Compound & Symmetry & Case & experimental value & Functional & Remark & Highest Γ-point phonon frequency [cm-1] \\
\hline
Al2NP & R3m & +1.5% biaxial strain in the (0001) plane, other dimensions held & - & PBE & without LO-TO splitting & 621 \\
wurtzite GaAs & P63mc & -1.5% biaxial strain in the (0001) plane & GaAs (P63mc): highest zone-centre phonon = 267 cm⁻¹ (nanostructure, Raman scattering at room temperature) & MACE-MPA-0 (machine-learned potential) & without LO-TO splitting & 254 \\
Ga3Sc2LaN6 & P3m1 & - & - & PET-MAD-S 1.6 (machine-learned potential) & without LO-TO splitting & 660 \\
K2TaSbO6 & Fm-3m & - & - & PBE & without LO-TO splitting & 812 \\
MoSe2 & - & sheet, -1.2% uniaxial strain in its plane, at right angles to a shortest lattice vector & - & LDA & without LO-TO splitting & 360 \\
Ga2Y & P6/mmm & - & - & MACE-MPA-0 (machine-learned potential) & without LO-TO splitting & 256 \\
SnGe2Si3N8 & Pm & at 10 GPa & - & r2SCAN & without LO-TO splitting & 1057 \\
C40 CrSi2 & - & +2.4% uniaxial strain along [0001] & unstrained CrSi2 (P6422): highest zone-centre phonon = 456 cm⁻¹ (single crystal, 295 K, circularly polarised Raman) & r2SCAN & without LO-TO splitting & 476 \\
rock salt LiCl & - & +2% uniaxial strain along [111], other dimensions held & LiCl (Fm-3m): highest zone-centre phonon = 201 cm⁻¹ (film, far-infrared transmission) & PBE & without LO-TO splitting & 165 \\
Ag5PS4I2 & Amm2 & -1% biaxial strain in the (001) plane & - & PBEsol & without LO-TO splitting & 503 \\
tetragonal InAgS2 & - & -3% biaxial strain in the (110) plane, other dimensions held & - & PBEsol & without LO-TO splitting & 340 \\
AcH2 & Fm-3m & - & - & SevenNet-l3i5 (machine-learned potential) & without LO-TO splitting & 912 \\
Ni2Sr3O5 & Immm & - & - & rigid-ion Morse (force field) & doubtful: it relaxed to a cell whose proportions differ from the given one's by over 8%; without LO-TO splitting & 587 \\
VNbC2 & P-6m2 & - & - & PBE & without LO-TO splitting & 640 \\
L12 Ni3Cu & - & - & - & PBE & without LO-TO splitting & 245 \\
ZrSc2N2S2 & P-6m2 & - & - & PBE & without LO-TO splitting & 668 \\
Al3As2Sb & P3m1 & -0.75% uniaxial strain along [0001] & - & PET-MAD-S 1.6 (machine-learned potential) & without LO-TO splitting & 372 \\
LiHgSnSb2 & P-4m2 & - & - & PET-OMat-S (machine-learned potential) & without LO-TO splitting & 210 \\
SnCa4As & I4mm & - & - & PBE+D3 & without LO-TO splitting & 234 \\
PbSi3Ge4 & Amm2 & - & - & PET-OMat-S+D3(BJ) (machine-learned potential) & without LO-TO splitting & 382 \\
PtRb2C2 & P-3m1 & - & highest zone-centre phonon = 1833 cm⁻¹ (powder, Raman) & LDA & without LO-TO splitting & 1812 \\
wurtzite BN & - & +1.5% biaxial strain in the (0001) plane, other dimensions held & unstrained BN (hexagonal, AA' stacking, P63/mmc): highest zone-centre phonon = 1367 cm⁻¹ (infrared spectroscopy) & PET-OMAD-S (machine-learned potential) & without LO-TO splitting & 1099 \\
sinoite (Si2N2O) & - & -1% uniaxial strain along [001] & - & PBEsol & without LO-TO splitting & 1059 \\
cubic perovskite SnPbO3 & - & - & - & r2SCAN & without LO-TO splitting & 684 \\
wurtzite AlAs & P63mc & - & AlAs (zinc blende, F-43m): highest zone-centre phonon = 363 cm⁻¹ (Raman) & MACE-MPA-0 (machine-learned potential) & without LO-TO splitting & 327 \\
AlBNP & P-6m2 & - & - & LDA & without LO-TO splitting & 1036 \\
Al2RhRu & P4/mmm & - & - & PBE & without LO-TO splitting & 370 \\
ordered AlP0.25As0.5Sb0.25 & R3m & +1% uniaxial strain along [0001] & - & MACE-MPA-0 (machine-learned potential) & without LO-TO splitting & 402 \\
AgSrAs & P63/mmc & +2.4% uniaxial strain along [1-100] & - & PBE & doubtful: differences from other cells or methods may come from unequal k-meshes, smearings or other settings; without LO-TO splitting & 164 \\
ordered Sn0.25Ge0.75O2 & P2 & -2% uniaxial strain along [001] & - & PBEsol & without LO-TO splitting & 774 \\
SnTiSr2O6 & I4/m & -0.8% uniaxial strain along [100] & - & PBEsol & without LO-TO splitting & 788 \\
ordered In0.5Ga0.25Al0.25O & P-3m1 & - & - & PBE & without LO-TO splitting & 626 \\